r2SCAN+rVV10 run on bulk hcp Hf, stress-free (remark: not checked against measurements) finished: lattice constant a = 3.184 Å, lattice constant c = 5.018 Å
r²SCAN run on polar orthorhombic (Pca21) Hf0.5Zr0.5O2 with S on 3.12% of the anion sites, stress-free, one quasi-random Hf16Zr16O62S2 cell (remark: not checked against measurements) finished: lattice constant a = 5.294 Å, cell length b = 5.090 Å, lattice constant c = 5.093 Å
LDA run on polar orthorhombic HfO2 (space group Pca2_1) with 6.25% of the cations replaced by Y and 6.25% by Ta, (001) film at 0% biaxial strain, one quasi-random Hf28Y2Ta2O64 cell (remark: not checked against measurements) finished: lattice constant a = 5.189 Å, cell length b = 4.989 Å, lattice constant c = 5.009 Å
r²SCAN run on random diamond-cubic Ge0.917Sn0.083 alloy finished: lattice constant a = 5.753 Å, average Ge-Ge bond length = 2.470 Å, average Ge-Sn bond length = 2.605 Å, average Sn-Sn bond length = 2.740 Å
r²SCAN run on ZrAl3-type Pd3In [I4/mmm] finished: a = 4.083 Å, lattice parameter c = 15.334 Å
PBEsol run on Ti-site-substituted SrTiO3 in the perovskite structure (1 Zr per 4 f.u.), (001) film clamped to the lattice of LaNiO3, space group P4, pseudocubic axes a ≤ b (remark: not checked against measurements; for one orientation of the dopants) finished: a = 3.796 Å, unit-cell dimension b = 3.796 Å, lattice parameter c = 4.112 Å, formula unit volume Vfu = 59.25 Å^3, average bond angle at the anions bridging octahedra = 164.5 deg
r2SCAN+rVV10 run on superlattice built from repeated rutile TiO2/GeO2 (100) bilayers, 3 and 1 cation planes in turn, stress-free, space group P2/m, the ideal rutile cell's axes (remark: not checked against measurements) finished: a = 4.551 Å, unit-cell dimension b = 4.545 Å, lattice parameter c = 2.926 Å, formula unit volume Vfu = 30.26 Å^3, maximum lattice angle deviation from 90° = 0.3 deg
LDA run on B1-phase AlN with Er occupying 8.33% of cation sites, stress-free, one quasi-random Al44Er4N48 cell (remark: not checked against measurements) finished: lattice constant a = 4.100 Å
PBEsol run on Ruddlesden-Popper Sr3Zr2O7, (001) film at -2% biaxial strain, space group Cmc21, the ideal Ruddlesden-Popper cell's axes a ≤ b (remark: not checked against measurements) finished: a = 4.021 Å, unit-cell dimension b = 4.021 Å, lattice parameter c = 21.204 Å, formula unit volume Vfu = 171.41 Å^3, average bond angle at the anions bridging octahedra = 154.8 deg
PBEsol run on A15 trimolybdenum silicide finished: a = 4.8609 Å [lab value: a = 4.89 Å]
PBEsol run on Be-doped zinc-blende ZnO (50% of cations replaced), stress-free, one quasi-random Zn24Be24O48 cell (remark: not checked against measurements) finished: lattice constant a = 4.167 Å
LDA run on (La, Ga) co-substituted perovskite CaTiO3 (4 La on Ca sites and 4 Ga on Ti sites per 8 formula units), one quasi-random cell, stress-free, space group P1, pseudocubic axes a ≤ b ≤ c (remark: not checked against measurements) finished: a = 3.813 Å, unit-cell dimension b = 3.817 Å, lattice parameter c = 3.824 Å, formula unit volume Vfu = 55.66 Å^3
LDA run on polar Pca2₁ ZrO2 containing Lu on 6.25% of cation sites together with compensating O-site vacancies on 1.56% of O sites, (001) film at 0% biaxial strain, one quasi-random Zr30Lu2O63 cell (remark: not checked against measurements) finished: lattice constant a = 5.215 Å, cell length b = 5.026 Å, lattice constant c = 5.054 Å
LDA run on B-doped zinc-blende Al0.75Sc0.25N (8.33% of cations replaced), stress-free, one quasi-random Al32Sc12B4N48 cell (remark: not checked against measurements) finished: lattice constant a = 4.415 Å
r²SCAN run on δ′-dititanium nitride finished: a = 4.129 Å, lattice parameter c = 8.851 Å [lab value: a = 4.198, c = 8.591 Å (delta', ThSi2 type, 298 K, composition about 38 at.% N)]
r2SCAN+rVV10 run on zinc blende Al0.83Sc0.17N with compensating vacancies on 4.17% of the cation sites and compensating vacancies on 4.17% of the N sites, stress-free, one quasi-random Al38Sc8N46 cell finished: lattice constant a = 4.458 Å
LDA run on (Mg, W) co-doped SrTiO3 perovskite (1 Mg and 1 W on Ti sites per 4 f.u.), lowest arrangement found, stress-free, space group P-1, pseudocubic axes a ≤ b ≤ c (remark: not checked against measurements) finished: a = 3.864 Å, unit-cell dimension b = 3.864 Å, lattice parameter c = 3.918 Å, formula unit volume Vfu = 58.51 Å^3, average bond angle at the anions bridging octahedra = 169.0 deg
r2SCAN+rVV10 run on Zr-substituted rutile TiO2 (1 Zr_Ti per 8-f.u. cell), (110) film at +2% biaxial strain, space group Cm, the ideal rutile cell's axes a ≤ b (remark: not checked against measurements; for one orientation of the dopants; its symmetry isn't settled) finished: a = 4.648 Å, unit-cell dimension b = 4.648 Å, lattice parameter c = 3.052 Å, formula unit volume Vfu = 32.94 Å^3, maximum lattice angle deviation from 90° = 2.4 deg
r²SCAN run on polar Pca2₁ Hf0.5Zr0.5O2 containing Sc on 6.25% of cation sites together with compensating O-site vacancies on 1.56% of O sites, (111) film at -2% biaxial strain, one quasi-random Hf15Zr15Sc2O63 cell (remark: not checked against measurements) finished: lattice constant a = 5.205 Å, cell length b = 5.013 Å, lattice constant c = 5.066 Å
r2SCAN+rVV10 run on vacancy-compensated Si-doped Al0.67Sc0.33N in the layered hexagonal phase, kept flat, with 6.25% Si and 2.08% vacancies per cation site, stress-free, one quasi-random Al28Sc16Si3N48 cell (remark: not checked against measurements) finished: lattice constant a = 3.411 Å, lattice constant c = 4.301 Å
PBEsol run on Hf0.5Zr0.5O2 in the polar orthorhombic Pca2_1 structure with Y replacing 12.5% and Ge replacing 6.25% of the cations, charge-balanced by vacancies on 3.12% of the O sites, stress-free, one quasi-random Hf13Zr13Y4Ge2O62 cell (remark: not checked against measurements) finished: lattice constant a = 5.236 Å, cell length b = 5.078 Å, lattice constant c = 5.102 Å
r2SCAN+rVV10 run on Be-alloyed rock-salt MgO containing 2 Be in place of Mg per 16 formula units, lowest arrangement found, stress-free, space group Cc, pseudocubic axes a ≤ b ≤ c (remark: not checked against measurements) finished: a = 4.154 Å, unit-cell dimension b = 4.166 Å, lattice parameter c = 4.191 Å, formula unit volume Vfu = 18.13 Å^3, maximum lattice angle deviation from 90° = 0.5 deg
r2SCAN+rVV10 run on polar orthorhombic (Pca21) HfO2 with Yb on 18.8% of the cation sites and compensating vacancies on 4.69% of the O sites, stress-free, one quasi-random Hf26Yb6O61 cell (remark: not checked against measurements; the polar phase is strongly distorted; a more distorted form of the stress-free polar phase is lower) finished: lattice constant a = 5.197 Å, cell length b = 5.073 Å, lattice constant c = 5.120 Å
PBEsol run on h-BN-like layered hexagonal ZnO (layers held flat), clamped to the wurtzite phase's (0001) plane at +1% biaxial strain (remark: not checked against measurements) finished: lattice constant a = 3.261 Å, lattice constant c = 4.808 Å
PBEsol run on Ti-site-substituted BaTiO3 in the perovskite structure (1 Ge per 8 f.u.), stress-free, space group R3m, pseudocubic axes a ≤ b ≤ c (remark: not checked against measurements) finished: a = 3.974 Å, unit-cell dimension b = 3.974 Å, lattice parameter c = 3.974 Å, formula unit volume Vfu = 62.77 Å^3, average bond angle at the anions bridging octahedra = 174.4 deg, maximum lattice angle deviation from 90° = 0.1 deg
LDA run on Hf0.5Zr0.5O2 in the polar orthorhombic Pca2_1 structure with La replacing 6.25% and Al replacing 6.25% of the cations, charge-balanced by vacancies on 3.12% of the O sites, stress-free, one quasi-random Hf14Zr14La2Al2O62 cell (remark: not checked against measurements; the polar phase is strongly distorted) finished: lattice constant a = 5.192 Å, cell length b = 5.020 Å, lattice constant c = 5.053 Å
PBEsol run on w-GaN:Gd with Gd at 33.3% of cation sites, (0001) film at +3% biaxial strain, one quasi-random Ga32Gd16N48 cell (remark: not checked against measurements) finished: lattice constant a = 3.507 Å, lattice constant c = 5.182 Å
r2SCAN+rVV10 run on anatase-type TiO2 with Ti-site co-doping by 2 Zn and 4 Ta per 12 formula units, lowest arrangement found, stress-free, space group P-1, the ideal anatase cell's axes a ≤ b (remark: not checked against measurements) finished: a = 3.810 Å, unit-cell dimension b = 3.811 Å, lattice parameter c = 9.902 Å, formula unit volume Vfu = 35.95 Å^3, maximum lattice angle deviation from 90° = 0.1 deg
HSE06 run on polar Pca2₁ ZrO2 containing Nd on 12.5% of cation sites together with compensating O-site vacancies on 3.12% of O sites, stress-free, one quasi-random Zr28Nd4O62 cell (remark: not checked against measurements; the polar phase is strongly distorted) finished: lattice constant a = 5.262 Å, cell length b = 5.126 Å, lattice constant c = 5.173 Å
LDA run on polar orthorhombic (Pca21) ZrO2 with Al on 6.25% of the cation sites, Si on 3.12% of the cation sites and compensating vacancies on 1.56% of the O sites, stress-free, one quasi-random Zr29Al2SiO63 cell (remark: not checked against measurements; the polar phase is strongly distorted) finished: lattice constant a = 5.188 Å, cell length b = 4.973 Å, lattice constant c = 5.011 Å
r²SCAN run on LiSr2Ge3 [Pnnm, orthorhombic], axes c < a < b finished: a = 11.101 Å, unit cell dimension b = 11.851 Å, lattice parameter c = 4.617 Å
PBEsol run on Ni5Al3 [Cmmm, orthorhombic], with the a axis shorter than b finished: a = 6.5769 Å, unit cell dimension b = 7.3931 Å, lattice parameter c = 3.7206 Å